Q: What does DFT (LDA) give for Co2Ge3 in C2/c (remark: doubtful: it includes the strain energy of another functional's geometry)?
A: The formation energy is -0.21 eV atom⁻¹.

Q: What does DFT-HSE06 give for BiFeCu in P4/nmm (remark: doubtful: it includes the strain energy of another functional's geometry)?
A: The formation energy is 0.14 eV atom⁻¹.

Task: estimate the DFT-r2SCAN result for MnFe3Ni8 in Fmmm.
Answer: formation energy -0.11 eV atom⁻¹

Task: estimate the DFT-r2SCAN result for ScTlF6 in R-3.
Answer: formation energy -3.11 eV atom⁻¹

Q: What does DFT-r2SCAN give for Ni6MnMo in P-6m2?
A: The formation energy is -0.08 eV atom⁻¹.

Q: What does PET-OMAD-S+D3(BJ) (machine-learned potential) give for ordered RhAl0.625Ga0.375 in P1 (P1 configuration, 50% heteroatomic pairs)?
A: The formation energy is -0.82 eV atom⁻¹.

Q: What does DFT-r2SCAN give for ordered InAs0.375Sb0.625 in R3m?
A: The formation energy is -0.28 eV atom⁻¹.

Task: estimate the DFT-HSE06 result for Y4Hf3 in I4/mmm (remark: doubtful: it relaxed to a cell whose proportions differ from the given one's by over 8%).
Answer: formation energy 0.16 eV atom⁻¹

Task: estimate the DFT-PBEsol result for AlPtLaO6 in P312.
Answer: formation energy -2.03 eV atom⁻¹

Task: estimate the DFT-PBE result for AlMn16Ge12 in Cm.
Answer: formation energy 0.03 eV atom⁻¹

Q: What does DFT-HSE06 give for CuMg3Ba4 in P4/mmm?
A: The formation energy is -0.01 eV atom⁻¹.

Task: estimate the DFT-PBEsol result for Cu4CoSi2S7 in C2 (remark: not the ground state).
Answer: formation energy -0.47 eV atom⁻¹

Task: estimate the MACE-MPA-0 (machine-learned potential) result for YMnCuP2 in I-4m2 (remark: not the ground state).
Answer: formation energy -0.75 eV atom⁻¹

Task: estimate the DFT-HSE06 result for Sn5Fe in I4/mcm.
Answer: formation energy 0.22 eV atom⁻¹

Task: estimate the PET-MAD-S 1.6+D3(BJ) (machine-learned potential) result for Al2CuPTe2 in I-4m2.
Answer: formation energy -0.47 eV atom⁻¹

Q: What does DFT-r2SCAN give for AuSr2AsO6 in C2/m?
A: The formation energy is -1.93 eV atom⁻¹.

Q: What does MACE-MPA-0 (machine-learned potential) give for AlFeRuZr in F-43m?
A: The formation energy is -0.45 eV atom⁻¹.

Q: What does DFT-PBEsol give for CoVBaP2 in I-4m2?
A: The formation energy is -0.90 eV atom⁻¹.

Q: What does DFT-HSE06 give for ordered CdMnS0.5Se1.5 in P1 (remark: doubtful: it includes the strain energy of another functional's geometry)?
A: The formation energy is -0.92 eV atom⁻¹.

Q: What does MACE-MPA-0 (machine-learned potential) give for AgAu2Sc3 in P4/mmm?
A: The formation energy is -0.64 eV atom⁻¹.

Task: estimate the DFT-r2SCAN result for HfTaAg in P4/nmm.
Answer: formation energy -0.05 eV atom⁻¹

Task: estimate the SOGGA11 result for MgMn2Al5 in I4/mmm (remark: doubtful: it includes the strain energy of another functional's geometry).
Answer: formation energy -0.11 eV atom⁻¹

As measured, FeLaO3 (Pnma) has a formation enthalpy of -1351 kJ/mol (compiled experimental thermochemistry).
Q: What does LAK give for FeLaO3 in Imma (remark: doubtful: it includes the strain energy of another functional's geometry)?
A: The formation energy is -2.87 eV atom⁻¹.

Task: estimate the DFT-r2SCAN result for CuMo4GeC2 in P-6m2.
Answer: formation energy 0.03 eV atom⁻¹